First-principles data

- CsRbInGaO₄ (space group I4̄, No. 82), at 6 GPa: PBEsol calculated smallest direct gap 2.595 eV
- LiBSe₂ (space group I4̄2d, No. 122), at 4.5 GPa: HSE06 calculated smallest direct gap 2.508 eV
- monoclinic HfO₂ (space group P2₁/c, No. 14), +3% uniaxial strain along [001], other dimensions held: GW (G0W0 from HSE06) calculated smallest direct gap 6.308 eV [experiment: unstrained HfO2 (monoclinic, P21/c): smallest direct gap 5.61 eV (powder, 300 K, diffuse reflectance)]
- Cd₂MgCaSe₄ (space group P2/m, No. 10): WC calculated smallest direct gap 0.669 eV